At the r²SCAN+rVV10 level, Ba5Nb2O9(O2) in C2/c shows a total magnetic moment per atom of 0.00 μ_B/atom. According to HSE06, Ca$_{23}$Ge$_{4}$O$_{32}$Sb in Amm2 (remark: the magnetic order is undecided) has a total magnetic moment per atom of 0.02 μ_B/atom. Measurements on Mg3V2O8 (Cmce) find an optical gap of 3.85 eV (fundamental absorption boundary, optical absorption) and a density of 3.473 g/cm³ (orthorhombic, calculated crystallographic density). According to HSE06, Mg3V2O8 in Cmce has a computed E$_{g}$^dir of 5.11 eV, a crystallographic density D$_{x}$ of 3.51 g/cc and a formation energy ΔE$_{cp}$ relative to the most competing phases of -21 meV per atom. According to G₀W₀@r²SCAN, Hg$_{2}$I$_{6}$Pb in C2/m has a computed QP gap at the G0W0 level of 2.70 eV. According to r2SCAN, Bi$_{2}$O$_{6}$S in P2$_{1}$/c has a mean atomic volume of 15.8 Å^3/atom. At the the study of adsorption in HSE06 (starting from r²SCAN's structures) level, CuGe$_{4}$Zr$_{2}$(010) in Cmcm shows an E$_{ad}$ of H using HSE06 of 0.10 eV, an adsorption energy E$_{ads}$ of OH calculated with the HSE06 hybrid functional of -0.048 eV and a ΔE$_{ads}$(H) − ΔE$_{ads}$(OH) (HSE06) of 0.14 eV. At the r²SCAN+rVV10 level, Ho$_{2}$I$_{2}$Sn in R$\bar{3}$m shows a mean atomic volume of 34.3 Å^3/atom. According to r2SCAN, rutile zinc(II) fluoride has a total magnetic moment per atom of 0.00 μ_B/atom. At the r²SCAN+rVV10 level, the (100) face of KTmBr4 (potassium thulium bromide) in C2/c, No. 15 shows a surface energy σ of 0.10 J/m². When KTaO3 (Pm-3m) is measured, the smallest direct gap is 4.15 eV (295 K, spectroscopic ellipsometry) and the density is 7.012 g/cm³ (cubic perovskite). At the r²SCANh level, perovskite potassium metatantalate shows a computed E$_{g}$^dir of 4.07 eV and a crystallographic density D$_{x}$ of 7.06 g/cc. According to r2SCAN, LiRbSe in P4/nmm has a total magnetic moment per atom of 0.00 μ_B/atom. At the r2SCAN level, AlCNb$_{3}$ in Pm$\bar{3}$m shows a crystallographic density D$_{x}$ of 6.69 g/cc, a formation energy ΔE$_{cp}$ relative to the most competing phases of 298 meV per atom, an E$_{coh}$ per atom of 6.33 eV atom⁻¹ and a density of states at the Fermi level of 1.15 per eV per atom.